Calculated properties

hcp Fe (space group #194) by GGA-PBEsol (remark: doubtful) → volume 9.9 Å³/atom; vs lab value: Fe (Im-3m): volume = 11.70 Å³/atom (8 K, diffraction)
SrSc2NbO6 (space group #155) by r²SCAN → volume 12.7 Å³/atom
PbSi3CGe3 (space group #160) by GGA-PBE → volume 20.7 Å³/atom
RhCuAl2 (space group #225) by GGA-PBE → volume 13.5 Å³/atom
La2PbHfO6 (space group #148), under 3 GPa by r2SCAN+SOC → volume 15.7 Å³/atom
3C-GaP by GFN1-xTB (tight binding) → volume 22.5 Å³/atom; vs lab value: volume = 20.24 Å³/atom (diffraction)
HfMoSi (space group #62) by MACE-MPA-0 (machine-learned potential) → volume 16.5 Å³/atom
ordered Ge0.25Si0.75O2 (space group #5), biaxial ε∥ = +1.6%, (001) plane by MACE-MPA-0 (machine-learned potential) → volume 16.2 Å³/atom